{"formula": "MgZrTe2", "sg": "P63/mmc, no. 194", "xc": "r2SCANh", "average volume per atom [Å³/atom]": 25}
{"formula": "Ta2Ir3Co3", "sg": "Pm, no. 6", "xc": "r²SCAN", "average volume per atom [Å³/atom]": 13}
{"formula": "cubic CaSiO3 perovskite", "sg": "Pm-3m", "measured": "CaSiO3 (P-1): volume 12.18 Å³/atom (diffraction)", "xc": "rigid-ion Morse (force field)", "average volume per atom [Å³/atom]": 10}
{"formula": "Cd3PtGa3Ge2", "sg": "P-62m", "xc": "r2SCAN+rVV10", "average volume per atom [Å³/atom]": 19}
{"formula": "CsTaI3", "sg": "P63/mmc, no. 194", "xc": "PET-MAD-S 1.6 (machine-learned potential)", "average volume per atom [Å³/atom]": 38}
{"formula": "HfPt2Se5Te", "sg": "Cm", "xc": "rev-vdW-DF2", "average volume per atom [Å³/atom]": 24}
{"formula": "HfTiAg", "sg": "P4/mmm, no. 123", "xc": "MACE-MPA-0 (machine-learned potential)", "average volume per atom [Å³/atom]": 19}
{"formula": "Hf6SnBi2", "sg": "P-62m", "xc": "r2SCAN+SOC", "average volume per atom [Å³/atom]": 23}
{"formula": "ordered In0.5Al0.5Te", "sg": "I4/mcm, no. 140", "xc": "GGA-PBEsol", "average volume per atom [Å³/atom]": 29}
{"formula": "C9H9NO2", "sg": "P-1, no. 2", "case": "biaxially strained by -2.4% in the (001) plane", "measured": "unstrained C9H9NO2 (P-1): volume 9.22 Å³/atom (150 K, diffraction)", "xc": "HSE06+D3", "average volume per atom [Å³/atom]": 9}
{"formula": "chalcopyrite CdSiAs2", "xc": "GGA-PBEsol", "average volume per atom [Å³/atom]": 24}
{"formula": "PbCdSTe", "sg": "R3m, no. 160", "case": "at a pressure of 0.5 GPa", "xc": "HSE", "average volume per atom [Å³/atom]": 27}
{"formula": "Ge4Zn2O4Br3Cl", "sg": "P1, no. 1", "case": "at a pressure of 8 GPa", "xc": "rev-vdW-DF2", "average volume per atom [Å³/atom]": 16}
{"formula": "CaV2O6", "sg": "C2/m, no. 12", "case": "biaxially strained by +2.4% in the (001) plane", "xc": "GGA-PBEsol", "average volume per atom [Å³/atom]": 15}
{"formula": "A15 Mo3Si", "sg": "Pm-3n, no. 223", "case": "-3% strain applied along the [001] axis", "measured": "unstrained Mo3Si (Pm-3n): volume 14.64 Å³/atom (diffraction)", "xc": "PET-OMAD-S (machine-learned potential)", "average volume per atom [Å³/atom]": 14}
{"formula": "Co3Al4", "sg": "I4/mmm, no. 139", "xc": "SOGGA", "average volume per atom [Å³/atom]": 12}
{"formula": "ordered GeS0.5Se0.5", "sg": "P4/mmm, no. 123", "xc": "DFT-LDA", "average volume per atom [Å³/atom]": 20}
{"formula": "Cu2Ni3Sn2", "sg": "C2/m, no. 12", "case": "at a pressure of 6 GPa", "xc": "r²SCAN", "average volume per atom [Å³/atom]": 15}
{"formula": "ordered SrTe0.8Se0.2", "sg": "C2/m, no. 12", "xc": "GGA-PBEsol", "average volume per atom [Å³/atom]": 35}
{"formula": "Ag2CuAsO4", "sg": "P1, no. 1", "xc": "HSE", "average volume per atom [Å³/atom]": 14}
{"formula": "SbAlCl6", "sg": "C2/m, no. 12", "xc": "vdW-DF-C09", "average volume per atom [Å³/atom]": 28}
{"formula": "C24H12B2N4S4", "sg": "P-1, no. 2", "case": "at a pressure of 0.5 GPa", "measured": "C24H12B2N4S4 (P-1) at ambient pressure: volume 12.53 Å³/atom (173 K, diffraction)", "xc": "vdW-DF3-opt1", "average volume per atom [Å³/atom]": 11}
{"formula": "MgAc2O4", "sg": "I4/mmm, no. 139", "xc": "SevenNet-0 (machine-learned potential)", "average volume per atom [Å³/atom]": 15}
{"formula": "Cs2InBr5", "sg": "P4/mmm", "xc": "PET-OMat-S (machine-learned potential)", "average volume per atom [Å³/atom]": 44}